Simulation summary

Within WC, an atomically thin sheet of SnGeS2Se2 (-2% uniaxial strain along a shortest lattice vector) is found to have an ionization potential of 5.58 eV.
Sr2HfZrO6 (Pmna) was studied in optB86b-vdW (remark: doubtful: it includes the strain energy of another functional's geometry), where its formation energy equals -3.61 eV/atom.
PdCoOS (R3m) (+2% biaxial strain in the (11-20) plane) was studied in DFT (PBE), where its mean Fermi velocity equals 2.611 10⁵ m/s, its energy relative to the unstrained cell equals 10.28 meV/atom and its mean in-plane stress, positive in tension equals 5.998 GPa.
Within r2SCAN meta-GGA, GeSi2N4 (Imma) is found to have a volume of 8.8 Å³/atom.
Within PBE+D3(BJ), SnGeTe4 (Cmmm) is found to have a density of states within about 0.2 eV of the Fermi level of 0.889 states/eV per atom.
SiO2 (C2/c) (-1.6% uniaxial strain along [001]) was studied in PW91, where its electron effective mass equals 0.55 m_e. In the lab, SiO2 (amorphous) shows an electron mass of 0.5 m_e (film, tunnelling effective mass, thermally grown thin oxide, Fowler-Nordheim tunnelling).
HfZr2NbO8 (P-4m2) (+3% biaxial strain in the (110) plane) was studied in DFT (PBEsol), where its volume equals 11.3 Å³/atom.
AgZn2Sn (F-43m) was studied in DFT (PBEsol), where its volume equals 18.3 Å³/atom.
TiCoNi2Al2 (P3m1) (+2% biaxial strain in the (0001) plane) was studied in MACE-MPA-0 (machine-learned potential), where its volume equals 12.7 Å³/atom.
Within DFT (PBEsol), Lu2O3 (P6/mmm) is found to have a lowest optical phonon at the zone centre (negative if imaginary) of 102.3 cm⁻¹, a mean electronic relative permittivity of 3.431, a long-wavelength refractive index (mean over directions) of 1.852 and a birefringence (extraordinary less ordinary index) of 0.285. Experimentally, Lu2O3 (Ia-3) has an electronic permittivity of 4 and a refractive index of 1.9349 (single crystal, at 589.3 nm, small-prism refractometry).
Hf2W3N5 (I4/mmm) was studied in rSCAN, where its volume equals 10.7 Å³/atom.
InB3P4 (P-43m) was studied in DFT (PBE), where its volume equals 15.0 Å³/atom.
Within HSE06@PBE, chalcopyrite MgSiN2 (+1% uniaxial strain along [001]) is found to have a theoretical band gap of 4.76 eV. In experiments on unstrained MgSiN2 (Pna21), the band gap is 5.6 eV (X-ray emission and absorption).
PbMgFeH6 (F-43m) (at 4 GPa) was studied in revPBE, where its electron effective mass equals 0.83 m_e.
Within rev-vdW-DF2, Pb4SeS3 (P4/mmm) is found to have a formation energy of -0.63 eV/atom.
Within r2SCAN meta-GGA, KNaSe (P4/nmm) is found to have an elastic constant C33 of 38.67 GPa, an elastic constant C44 of 10.14 GPa, a Poisson's ratio (Hill average) of 0.277, a longitudinal speed of sound in a polycrystal of 3.808 km/s, a transverse speed of sound in a polycrystal of 2.114 km/s and an elastic Debye temperature of 222.1 K.
Within PBE+D3(BJ), ZrSn2S5Se (P3m1) is found to have an electron effective mass of 0.61 m_e.
Within r2SCAN meta-GGA, Ni3Pt (Pm-3m) (on the lattice of Ni3Fe) (remark: doubtful) is found to have a Poisson's ratio (Hill average) of 0.328, a longitudinal speed of sound in a polycrystal of 6.096 km/s, a transverse speed of sound in a polycrystal of 3.085 km/s and an elastic Debye temperature of 465.0 K.
tetradymite-type Sb2SeTe2 (R-3m) (+3.6% uniaxial strain along [0001]) was studied in PBE+D3(BJ), where its energy relative to the unstrained cell equals 3.760 meV/atom and its uniaxial stress, positive in tension equals 1.087 GPa.
LiAuCuAl (F-43m) was studied in DFT (PBE), where its density of states within about 0.2 eV of the Fermi level equals 0.259 states/eV per atom and its mean Fermi velocity equals 11.83 10⁵ m/s.
Within HSE06 hybrid DFT, rutile VO2 is found to have a magnetic moment of 0.33 μB/atom.
IrPt4Al7 (P2/m) (at 4 GPa) was studied in PET-OMAD-S (machine-learned potential), where its volume equals 16.5 Å³/atom.
Within DFT (PBEsol), Al3AsSb2 (Imm2) is found to have a lowest optical phonon at the zone centre (negative if imaginary) of 62.50 cm⁻¹.
GeTi3O8 (C222) (on the lattice of HfTi3O8) was studied in GLLB-SC, where its theoretical band gap equals 4.49 eV.